According to HSE06+D3, orthorhombic Bi4TeS5 [Pmn21, no. 31] has an energy of mixing from Bi2S3 and Bi2Te3 in the Pnma structure of 28.31 meV/atom. At the evGW0@r2SCAN level, monoclinic AlVNb2O8 [Cm, no. 8] shows a calculated band gap of 2.2 eV. According to r²SCAN, Ni-site Au in orthorhombic SrPtNiGa2 [Cmme, no. 67] (1 of 6 replaced) has a density of states within about 0.4 eV of the Fermi level of 0.500 states/eV per atom. At the r²SCAN level, triclinic Gd2Co2BC3 [P1, no. 1] (remark: doubtful) shows a density of states within about 0.4 eV of the Fermi level of 0.366 states/eV per atom, a spin polarisation near the Fermi level of 32.80 %, a largest spin moment on one atom of 7.045 μB and an energy of mixing from GdCoC2 and GdCoB2 in the Cc structure of -13.31 meV/atom. At the LDA level, neutral interstitial Sn in triclinic SnSi8C [P1, no. 1] (30-atom supercell, elemental reference states) (remark: doubtful: it includes the strain energy of another functional's geometry) shows a defect formation energy of 1.5 eV. At the r²SCAN level, cubic uranium monoarsenide [Fm-3m, no. 225] (remark: doubtful) shows a volume of 26 Å³ per atom. In experiments on it, the volume is 23.96 Å³/atom (diffraction). According to HSE06, a neutral Ar interstitial defect in monoclinic La2AuGe [P21/m, no. 11] (32-atom simulation cell) has a density of states within about 0.4 eV of the Fermi level of 0.709 states/eV per atom. At the PBEsol level, O-site N (site 1 of 2) in rhombohedral Sc2CoSnO6 [R3, no. 146] (1 of 24 replaced) shows a calculated gap between filled and empty levels of 0.017 eV. At the PBEsol level, a neutral Ca vacancy in Ca2Ru3O8 [C2/m] (26-atom cell) shows a density of states within about 0.4 eV of the Fermi level of 0.596 states/eV per atom, a spin polarisation near the Fermi level of -10.94 %, a net spin moment of the cell of 1.887 μB and a largest spin moment on one atom of 0.586 μB. According to PBEsol, a (001)-oriented film of RhAsTe (thickness ≈ 12 Å, Sb substituted for the outermost As) has a mean distance to the nearest neighbour of 2.494 Å, a height between the outermost atoms of 11.09 Å and a distance from a replaced site to the nearest atom of the rest of the film of 2.538 Å. According to HSE06, a neutral Ru monovacancy in tetragonal LaRuIrP2 [P4/nmm, no. 129] (30-atom simulation cell) has a density of states within about 0.4 eV of the Fermi level of 0.308 states/eV per atom. According to LDA, tetragonal magnesium dicarbide(100) surface [P42/mnm, no. 136] (3.9 Å thick film) (remark: doubtful: it includes the strain energy of another functional's geometry) has a surface energy of 1.3 J/m². At the r²SCAN level, the (11-20) surface of YbHgSn [P63mc] (4.8 Å film) (remark: doubtful: the cells may differ in a second way, such as a distortion that only some of them made, so their differences needn't come from the stated change) shows a work function of 4.1 eV. At the PBEsol level, rhombohedral FeCo3N [R-3m, no. 166] shows a net moment of 1.5 μB per atom. At the PBEsol+U level, monoclinic ZnTaVO6 [Cm, no. 8] (remark: doubtful: it includes the strain energy of another functional's geometry) shows an energy of mixing from ZnV2O6 and ZnTa2O6 in the C2/m structure of 5.979 meV/atom. According to r²SCAN, a two-dimensional (2D) nanosheet of rhombohedral silicon monophosphide [R3m, no. 160] (2-layer-thick film) has an electron affinity of 4.5 eV. At the PBEsol level, the (001) surface of Cr2As [P4/nmm] (12.4 Å film) shows a surface energy of 1.2 J/m². According to r²SCAN, rhombohedral In5NP2Sb2(11-20) surface [R3m, no. 160] (4.2 Å thick film) has an electron affinity of 3.7 eV. At the PBEsol level, Al-site Ga (site 2 of 5) in monoclinic CoAl7 [P2/m, no. 10] (1 of 28 replaced) shows a substitution energy of 0.0 eV. According to r2SCAN+rVV10, a neutral Ga interstitial in TlGaO2 [Ima2] (32-atom cell, from the pure elements) has a defect formation energy of 3.0 eV. According to LDA, the (11-20) surface of Ga2NAs [R3m] (7.2 Å film) (remark: doubtful: it includes the strain energy of another functional's geometry) has a surface energy of 0.4 J/m². According to r²SCAN, the (11-20) surface of Zr3O [P6322] (14.0 Å film) has a surface energy of 2.3 J/m². At the r²SCAN level, neutral Ga on the Te site (next to 6 Ga) in rhombohedral In2Ga2STe3 [R3m, no. 160] (32-atom simulation cell) shows a density of states within about 0.4 eV of the Fermi level of 0.341 states/eV per atom. At the AM05 level, trigonal MgCuAs(11-20) surface [P3m1, no. 156] (8.2 Å thick film) shows an electron affinity of 4.0 eV. At the PET-OMat-S (machine-learned potential) level, orthorhombic Zn3HgSSeTe2 [Fmm2, no. 42] shows a shear modulus (Hill average) of 21.91 GPa, a Young's modulus (Hill average) of 56.80 GPa, a highest zone-centre vibration of the computed cell of 272.4 cm⁻¹, an energy of mixing from Zn4SSeTe2 and Hg4SSeTe2 in the P-4m2 structure of 7.044 meV/atom, a Poisson's ratio (Hill average) of 0.296 and a longitudinal speed of sound in a polycrystal of 3.606 km/s. According to HSE06, Hf4IrRh3As4 [P-43m] (remark: doubtful: it includes the strain energy of another functional's geometry) has an energy of mixing from HfRhAs and HfIrAs in the F-43m structure of -0.601 meV/atom. According to rVV10, rhombohedral GeTiTe3 [R-3, no. 148] has a density of states within about 0.2 eV of the Fermi level of 0.666 states/eV per atom and a largest spin moment on one atom of 0.210 μB. At the PBEsol level, monoclinic barium silicide [C2/m, no. 12] shows a shortest distance between two atoms of 2.414 Å. At the SCAN+rVV10 level, the (100) surface of LaPtAuSi2 [P4/nmm] (12.9 Å film) shows a density of states within about 0.2 eV of the Fermi level of 0.448 states/eV per atom. At the PET-OMat-S (machine-learned potential) level, tetragonal BaSr2In3 [P4/mmm, no. 123] (remark: doubtful: it relaxed to a cell whose proportions differ from the given one's by over 8%; without LO-TO splitting) shows a top optical phonon of 101 cm⁻¹. According to SG4, hexagonal Ba2Ag2AsSb(11-20) surface [P-6m2, no. 187] (4.7 Å thick film) (remark: doubtful: it includes the strain energy of another functional's geometry) has a surface energy of 0.7 J/m². According to SevenNet-0+D3(BJ) (machine-learned potential), neutral interstitial Ca in triclinic CaBiBS4 [P-1, no. 2] (28-atom supercell, elemental reference states) has a defect formation energy of -2.1 eV.